DFT results

a learned potential, on a structure that the potential relaxed and DFT didn't gives hexagonal ScMnBi [P-62m] a MLIP-relaxed volume (no DFT relaxation) of 21.17 Å³/atom, a formation energy from a machine-learning potential on its own relaxed structure without DFT relaxation of -0.290 eV atom⁻¹ and a ΔE_MLIP vs. competing phases (MLIP-relaxed, not DFT-relaxed) of 227 meV/atom.
a learned potential, on a structure that the potential relaxed and DFT didn't gives monoclinic Cs2IOF5 [Cm] a MLIP-relaxed volume (no DFT relaxation) of 19.23 Å³/atom, a formation energy from a machine-learning potential on its own relaxed structure without DFT relaxation of -2.066 eV atom⁻¹ and a ΔE_MLIP vs. competing phases (MLIP-relaxed, not DFT-relaxed) of -3 meV/atom.
a learned potential, on a structure that the potential relaxed and DFT didn't gives trigonal Ni2BeB2 [P-3m1] a MLIP-relaxed volume (no DFT relaxation) of 8.65 Å³/atom, a formation energy from a machine-learning potential on its own relaxed structure without DFT relaxation of 0.088 eV atom⁻¹ and a ΔE_MLIP vs. competing phases (MLIP-relaxed, not DFT-relaxed) of 376 meV/atom.
a learned potential, on a structure that the potential relaxed and DFT didn't gives Li7MgB2N5 [P3m1] a MLIP-relaxed volume (no DFT relaxation) of 9.38 Å³/atom, a formation energy from a machine-learning potential on its own relaxed structure without DFT relaxation of -0.812 eV atom⁻¹ and a ΔE_MLIP vs. competing phases (MLIP-relaxed, not DFT-relaxed) of 89 meV/atom.
a learned potential, on a structure that the potential relaxed and DFT didn't predicts that trigonal Li5O2F [P3m1] has a MLIP-relaxed volume (no DFT relaxation) of 8.57 Å³/atom, a formation energy from a machine-learning potential on its own relaxed structure without DFT relaxation of -2.329 eV atom⁻¹ and a ΔE_MLIP vs. competing phases (MLIP-relaxed, not DFT-relaxed) of 45 meV/atom.
a learned potential, on a structure that the potential relaxed and DFT didn't predicts that trigonal Ba2Sr2Os2O9 [P321] has a MLIP-relaxed volume (no DFT relaxation) of 14.36 Å³/atom, a formation energy from a machine-learning potential on its own relaxed structure without DFT relaxation of -2.297 eV atom⁻¹ and a ΔE_MLIP vs. competing phases (MLIP-relaxed, not DFT-relaxed) of 8 meV/atom.
a learned potential, on a structure that the potential relaxed and DFT didn't gives W3Mn3Be2B [P-62m] a MLIP-relaxed volume (no DFT relaxation) of 10.91 Å³/atom, a formation energy from a machine-learning potential on its own relaxed structure without DFT relaxation of -0.198 eV atom⁻¹ and a ΔE_MLIP vs. competing phases (MLIP-relaxed, not DFT-relaxed) of 2 meV/atom.
a learned potential, on a structure that the potential relaxed and DFT didn't gives Li2GeO3 [Immm] a MLIP-relaxed volume (no DFT relaxation) of 7.96 Å³/atom, a formation energy from a machine-learning potential on its own relaxed structure without DFT relaxation of -2.205 eV atom⁻¹ and a ΔE_MLIP vs. competing phases (MLIP-relaxed, not DFT-relaxed) of 72 meV/atom. Experiment gives Li2GeO3 (Cmc21) a volume of 10.66 Å³/atom (diffraction).
a learned potential, on a structure that the potential relaxed and DFT didn't gives orthorhombic CaFe2B6 [Immm] a MLIP-relaxed volume (no DFT relaxation) of 8.83 Å³/atom, a formation energy from a machine-learning potential on its own relaxed structure without DFT relaxation of -0.334 eV atom⁻¹ and a ΔE_MLIP vs. competing phases (MLIP-relaxed, not DFT-relaxed) of 27 meV/atom.
a learned potential, on a structure that the potential relaxed and DFT didn't gives rhombohedral Na8SnO6 [R-3] a MLIP-relaxed volume (no DFT relaxation) of 12.49 Å³/atom, a formation energy from a machine-learning potential on its own relaxed structure without DFT relaxation of -1.595 eV atom⁻¹ and a ΔE_MLIP vs. competing phases (MLIP-relaxed, not DFT-relaxed) of 62 meV/atom.
a learned potential, on a structure that the potential relaxed and DFT didn't predicts that monoclinic RbMoSb2O7 [Cm] has a MLIP-relaxed volume (no DFT relaxation) of 14.94 Å³/atom, a formation energy from a machine-learning potential on its own relaxed structure without DFT relaxation of -1.709 eV atom⁻¹ and a ΔE_MLIP vs. competing phases (MLIP-relaxed, not DFT-relaxed) of 153 meV/atom.
a learned potential, on a structure that the potential relaxed and DFT didn't gives RbCaC4F3 [P1] a MLIP-relaxed volume (no DFT relaxation) of 14.28 Å³/atom, a formation energy from a machine-learning potential on its own relaxed structure without DFT relaxation of -2.013 eV atom⁻¹ and a ΔE_MLIP vs. competing phases (MLIP-relaxed, not DFT-relaxed) of 61 meV/atom.
a learned potential, on a structure that the potential relaxed and DFT didn't predicts that LiCo3Ge4 [R3] has a MLIP-relaxed volume (no DFT relaxation) of 12.52 Å³/atom, a formation energy from a machine-learning potential on its own relaxed structure without DFT relaxation of -0.157 eV atom⁻¹ and a ΔE_MLIP vs. competing phases (MLIP-relaxed, not DFT-relaxed) of 103 meV/atom.
a learned potential, on a structure that the potential relaxed and DFT didn't predicts that trigonal Pb6V2S11 [P-3] has a MLIP-relaxed volume (no DFT relaxation) of 27.93 Å³/atom, a formation energy from a machine-learning potential on its own relaxed structure without DFT relaxation of -0.514 eV atom⁻¹ and a ΔE_MLIP vs. competing phases (MLIP-relaxed, not DFT-relaxed) of 115 meV/atom.
a learned potential, on a structure that the potential relaxed and DFT didn't gives PtCrO4 [P21/c] a MLIP-relaxed volume (no DFT relaxation) of 10.74 Å³/atom, a formation energy from a machine-learning potential on its own relaxed structure without DFT relaxation of -1.240 eV atom⁻¹ and a ΔE_MLIP vs. competing phases (MLIP-relaxed, not DFT-relaxed) of 63 meV/atom.
a learned potential, on a structure that the potential relaxed and DFT didn't predicts that cubic MgNiCuGe [F-43m] has a MLIP-relaxed volume (no DFT relaxation) of 13.10 Å³/atom, a formation energy from a machine-learning potential on its own relaxed structure without DFT relaxation of -0.197 eV atom⁻¹ and a ΔE_MLIP vs. competing phases (MLIP-relaxed, not DFT-relaxed) of 98 meV/atom.